Calculated properties

## Zr2GeN4 (Pmma)
r2SCAN results
formation energy from the elements: -1.23 eV/atom

## Ge2TcO6 (P2_1/c)
r2SCAN results
volume per atom: 9.9 Å³ per atom

## Fe3(PO4)(OH)6·3H2O (C2/m)
r²SCAN+U+rVV10 results
shear modulus G: 35 GPa
modulus of elasticity in tension: 90 GPa

## Sc29Ta8Ag38Al5 (I-42m)
r2SCAN results
magnetic moment per atom: 0.00 μ_B/atom

## Cu3Ti2Ta2O12 (C2/m)
a test of r²SCAN+U's magnetic order (no splitting calculated) results
remark: not an altermagnet
HSE06 mean altermagnetic band splitting: 0.000 eV

## Zr4CoPd4Pb4 (P-42m), (110) surface
r2SCAN results
surface energy σ: 1.39 J m-2

## Bi2Mo3O12 (P2_1/c)
r²SCAN+rVV10 results
volume per atom: 13.8 Å³ per atom
experiment: volume 14.13 Å³/atom (296 K, diffraction)

## Cr2Ga3Si (Aem2)
r2SCAN results
formation energy from the elements: -0.07 eV/atom